First-principles data

With PBEsol, we obtain for the (001) surface of paracostibite (cobalt antimony sulfide) (film 17.3 angstroms in thickness) an E_surf of 0.88 J/m².
With PBE+D3(BJ), we obtain for vanadium disulfide (space group P63/mmc) a cell length a of 3.136 Å, a cell parameter along the c axis of 11.55 Å, a calculated density of 3.885 g/cc, an average nearest-neighbor distance of 2.338 Å and a mean interlayer distance of 5.774 Å.
Calculations on B5N2P3 (space group Imm2) with PET-OMat-S+D3(BJ) (machine-learned potential) yield a mean atomic volume of 9.0 A^3/atom.
In the lab, IrGa (Pm-3m) shows a = 3.004 Å (diffraction). Calculations on CsCl-type IrGa with PBE yield a cell length a of 3.059 Å, a calculated density of 15.19 g/cc, an average nearest-neighbor distance of 2.649 Å and a minimum nearest-neighbour distance of 2.649 Å.